Computed values

| crystal | space group | case | theory | remark | result | measured |
|---|---|---|---|---|---|---|
| ordered Mg$_{0.5}$Zn$_{0.5}$O | P3m1, trigonal | (0001) in-plane biaxial strain of -1.2% | AM05 | - | volume 11.9 Å3/atom | - |
| ordered AlP$_{0.25}$Sb$_{0.75}$ | P$\bar{4}$m2, tetragonal | - | SevenNet-0+D3(BJ) (machine-learned potential) | without LO-TO splitting | highest-frequency Γ mode without LO–TO splitting 362 cm^-1 | - |
| HfWO$_5$ | Pc, monoclinic | - | PET-MAD-S 1.6 (machine-learned potential) | without LO-TO splitting | highest-frequency Γ mode without LO–TO splitting 978 cm^-1 | - |
| Hf$_4$Zr$_2$NbN$_7$ | C2/m, monoclinic | ε_[001] = -1.5%, uniaxial | MACE-MPA-0 (machine-learned potential) | - | volume 11.7 Å3/atom | - |
| CoPdPAs | Pmm2, orthorhombic | - | revTPSS | doubtful: it includes the strain energy of another functional's geometry | E$_f$ -0.27 eV atom⁻¹ | - |
| PbLa$_2$HfO$_6$ | P2$_1$/c, monoclinic | - | DFT-LDA | - | E$_f$ -3.32 eV atom⁻¹ | - |
| NaTl-type LiCd | Fd$\bar{3}$m, cubic | - | r2SCAN meta-GGA | - | theoretical electronic band gap 0.00 eV | - |
| alpha-GeTe | R3m, rhombohedral | - | GLLB-SC | - | theoretical E$_g$ (direct) 1.152 eV | - |
| NaCl | - | - | SevenNet-l3i5 (machine-learned potential) | - | volume 23.0 Å3/atom | volume = 22.43 Å³/atom (diffraction) |
| CdTe$_5$ | Pmna, orthorhombic | ε_[010] = +1%, uniaxial | PBE+D3(BJ) | - | largest Cd–ligand distance in the first coordination shell 3.089 Å; ⟨ε$_⊥$⟩ -0.329 % | - |
| Na$_2$Te | Fm$\bar{3}$m, cubic | - | PW91 | without LO-TO splitting | highest-frequency Γ mode without LO–TO splitting 158 cm^-1 | - |
| tetragonal strontium hafnium ruthenium oxide Sr2HfRuO6 | I4/m | -2% biaxial strain parallel to (100) | GGA-PBEsol | - | unit-cell parameter c 7.879 Å; calculated density 7.381 g cm⁻³; avg. NN distance r$_{NN}$ 2.085 Å; minimum distance from Hf to its nearest neighbors 2.004 Å; largest Hf–ligand distance in the first coordination shell 2.043 Å; out-of-plane strain normal to (100) 1.801 % | - |